DFT results

Pd5Ba (P6/mmm) (same cell size and shape as CaPd5) was studied in PBEsol, where its bulk elastic modulus equals 169 GPa.

CrB-type RhTh was studied in r2SCAN, where its bulk elastic modulus equals 119 GPa.

Within LDA, face-centered cubic Au is found to have a bulk elastic modulus of 198 GPa. Experimentally, it has a bulk modulus of 173.2 GPa (300 K).

Bi2SeTe2 (R3m) was studied in MACE-MPA-0+D3(BJ) (machine-learned potential), where its bulk elastic modulus equals 34 GPa. In the lab, Bi2SeTe2 (alloy, R-3m) shows a bulk modulus of 38.3 GPa (synchrotron powder diffraction).

Within PBE, AlInAsSb (R3m) (same cell size and shape as InGaAsSb) is found to have a bulk elastic modulus of 49 GPa.

In4CdAs4Se (R3m) was studied in MACE-MPA-0 (machine-learned potential), where its bulk elastic modulus equals 50 GPa.

gray tin (Sn) was studied in PBEsol, where its bulk elastic modulus equals 42 GPa. When Sn (Fd-3m) is measured, the bulk modulus is 43 GPa (diamond cubic (alpha)).

Within PBEsol, Al2Ga4P3N3 (Pm) is found to have a bulk elastic modulus of 114 GPa.

Within PET-OMat-S (machine-learned potential), CrZrN2 (P4/mmm) is found to have a bulk elastic modulus of 202 GPa.

Al2InSb3 (I-4m2) was studied in PET-MAD-S 1.6+D3(BJ) (machine-learned potential), where its bulk elastic modulus equals 49 GPa.

Co3Mn (Pmmm) was studied in MACE-MPA-0 (machine-learned potential), where its bulk elastic modulus equals 114 GPa.

Bi2Pb3 (P-3m1) was studied in PET-OMat-S (machine-learned potential) (remark: doubtful: it relaxed to a cell whose proportions differ from the given one's by over 8%), where its bulk elastic modulus equals 35 GPa.

GaInAl2S6 (R3) was studied in SevenNet-0+D3(BJ) (machine-learned potential), where its bulk elastic modulus equals 89 GPa.

Mo6C5 (C2/m) was studied in PET-OMat-S (machine-learned potential), where its bulk elastic modulus equals 314 GPa.

Zn4ScNaAs4 (P2/m) was studied in PBEsol, where its bulk elastic modulus equals 66 GPa.

Ag2YInSe4 (I-4) was studied in LDA, where its bulk elastic modulus equals 58 GPa.

CoVSi (P-62m) was studied in PET-OMat-S (machine-learned potential), where its bulk elastic modulus equals 194 GPa.

PbSi2CGe2 (Imm2) was studied in SevenNet-l3i5 (machine-learned potential), where its bulk elastic modulus equals 63 GPa.

Within SevenNet-0 (machine-learned potential), Ir2PtNiSi4 (Pm) is found to have a bulk elastic modulus of 161 GPa.

Within PBE, AlGaSb2 (C2/m) is found to have a bulk elastic modulus of 54 GPa.

Within PBE+D3(BJ), Rb2Cs2PI (R-3m) is found to have a bulk elastic modulus of 9 GPa.

SnSi7 (P-43m) was studied in GFN1-xTB (tight binding), where its bulk elastic modulus equals 85 GPa.

Within MACE-MPA-0 (machine-learned potential), Al3ScCu2O8 (R-3m) is found to have a bulk elastic modulus of 163 GPa.

Al2AsSb (P-4m2) was studied in PBE+D4, where its bulk elastic modulus equals 62 GPa.